Sb4SeTe5 (R-3m), (001) biaxial strain, ε = -0.75% by PET-OMat-S+D3(BJ) (machine-learned potential) -> E_strain 0.033 meV/atom, average in-plane stress (σxx + σyy)/2 (tensile > 0) -0.073 GPa
TaV3Si3Ge (Pm) by rSCAN (remark: doubtful: the cells may differ in a second way, such as a distortion that only some of them made, so their differences needn't come from the stated change) -> DOS within ~0.2 eV of EF 0.509 states/eV per atom
LuAgOSe (I41md) by PBEsol -> formation energy from the elements -1.50 eV/atom
GeSi7C8 (Cm) by r²SCAN -> hole effective mass (harmonic mean over directions) 0.704 m₀
La5Sn3 (P63/mcm) by SCAN -> DOS within ~0.4 eV of EF 0.928 states/eV per atom
HfTa2WC4 (R3m) by r²SCAN -> DOS within ~0.4 eV of EF 0.289 states/eV per atom
Pb2HfSnO6 (P4/mmm) by PBE (remark: doubtful) -> hole effective mass (harmonic mean over directions) 1.701 m₀
HfSnO4 (I41md) by PBE -> formation energy from the elements -2.53 eV/atom
SnO2 (I4/m), +0.8% uniaxial strain along [001] by PBE -> E_strain 0.647 meV/atom, uniaxial stress (+ tensile, − compressive) 1.761 GPa
Mn2In3Pb2 (Pnma) by PBE -> length of lattice vector a 9.475 angstrom, b lattice parameter 4.668 angstrom, cell parameter along the c axis 15.13 angstrom
cadmium zinc sulfide (Cd3ZnS4) (P-43m), (001) biaxial strain, ε = +1% by PBE+D3 -> average volume per atom 23.5 Å3/atom
CaH12O6Br2 (P321), uniaxial strain ∥ [0001]: -1% by PBEsol -> length of lattice vector a 8.017 angstrom, cell parameter along the c axis 3.882 angstrom, volumetric mass density 2.367 g/cm3, mean nearest-neighbor separation 1.183 angstrom, shortest Ca–X distance (X in the first shell) 2.430 angstrom, d_max from Ca to its first coordination shell 2.550 angstrom [lab value: unstrained CaH12O6Br2 (P321): a = 8.164, c = 4.016 Å (single crystal, X-ray diffraction), density 2.29 g/cm³ (298 K)]
sodium copper chromium fluoride (Na6CuCrF12) (R-3) by r²SCAN -> largest local spin magnetic moment μ_spin 2.870 μB
spinel CoNi2S4 (Fd-3m) by PBEsol -> DOS within ~0.4 eV of EF 0.507 states/eV per atom
rhombohedral perovskite KNbO3, (0001) biaxial strain, ε = -1% by CHGNet 0.3.0 (machine-learned potential) -> average volume per atom 13.5 Å3/atom [lab value: unstrained KNbO3 (P4mm): volume 12.98 Å³/atom (diffraction)]
Li3Bi (P63/mmc), +1.6% uniaxial strain along [11-20] by PBEsol -> cell parameter along the c axis 8.426 angstrom, volumetric mass density 4.592 g/cm3, mean nearest-neighbor separation 2.740 angstrom, shortest Li–X distance (X in the first shell) 2.739 angstrom, d_max from Li to its first coordination shell 3.134 angstrom, average lateral strain -0.173 % [lab value: unstrained Li3Bi (Fm-3m): density 5.03 g/cm³ (X-ray density)]
CrCoSeTe (P3m1) by MACE-MPA-0 (machine-learned potential) -> shear modulus (VRH average) 26.09 GPa, VRH Young's modulus 70.14 GPa, elastic modulus C11 115.3 GPa, elastic modulus C12 63.01 GPa, elastic modulus C13 53.35 GPa, elastic modulus C33 106.5 GPa
diamond cubic Si by rSCAN -> K0 97 GPa [lab value: bulk modulus 97.88 GPa (diamond)]
Ge3Si5 (Cmm2), uniaxial strain ∥ [010]: -1.6% by PBE0@PBE -> computed direct band gap 1.364 eV
Al3GaN4 (P3m1), at 1.5 GPa by PBE -> hole effective mass (harmonic mean over directions) 0.778 m₀
SnGeSi2O8 (Cmm2) by PBEsol+D3 (remark: doubtful: it includes the strain energy of another functional's geometry) -> formation energy from the elements -2.24 eV/atom
cesium bismuth chloride (Cs3BiCl6) (Fm-3m) by PBEsol -> average volume per atom 40.6 Å3/atom [lab value: Cs3BiCl6 (C2/c): volume 36.04 Å³/atom (diffraction)]
magnesium zinc bismuth oxide (MgZnBi4O12) (Pm), (001)-plane biaxial strain: +1.6%, cell clamped out of plane by PBEsol -> E_strain 4.872 meV/atom, average in-plane stress (σxx + σyy)/2 (tensile > 0) 3.531 GPa
YInSi2O7 (C2) by PET-OMat-S (machine-learned potential) -> average volume per atom 12.8 Å3/atom